DFT results

| Compound | Symmetry | Case | measured | Functional | Remark | Result |
|---|---|---|---|---|---|---|
| Ca2SiO4 (calcium orthosilicate) | P21/c | ε_[100] = -1.5%, uniaxial | - | GGA-PBEsol | - | strain energy Es 1.167 meV/atom; uniaxial tensile stress (negative in compression) -1.700 GPa |
| CoZrGe | Pnma | - | - | GGA-PBE | - | volume per atom 16 Å³/atom |
| Al2In2P3Sb | Amm2 | - | - | GGA-PBEsol | - | volume per atom 25 Å³/atom |
| paraelectric lithium metaniobate | - | - | volume 10.29 Å³/atom (diffraction) | MACE-MPA-0 (machine-learned potential) | - | volume per atom 11 Å³/atom |
| zinc-blende GaAs | F-43m | +2% biaxial strain in the (110) plane | - | GGA-PBE | doubtful: it includes the strain energy of another functional's geometry | strain energy Es -4.060 meV/atom |
| HgTm | Pm-3m | - | volume 23.96 Å³/atom (diffraction) | PET-OMat-S (machine-learned potential) | - | volume per atom 25 Å³/atom |
| cubic zirconium oxide sulfide | - | - | - | MACE-MPA-0 (machine-learned potential) | - | polycrystalline P-wave velocity 6.519 km/s; polycrystalline shear wave velocity 3.243 km/s; θD from elastic constants 433.1 K |
| ordered Hf0.5Zr0.5Cl4 | P2 | - | - | SevenNet-0+D3(BJ) (machine-learned potential) | - | E_f -2.0 eV per atom |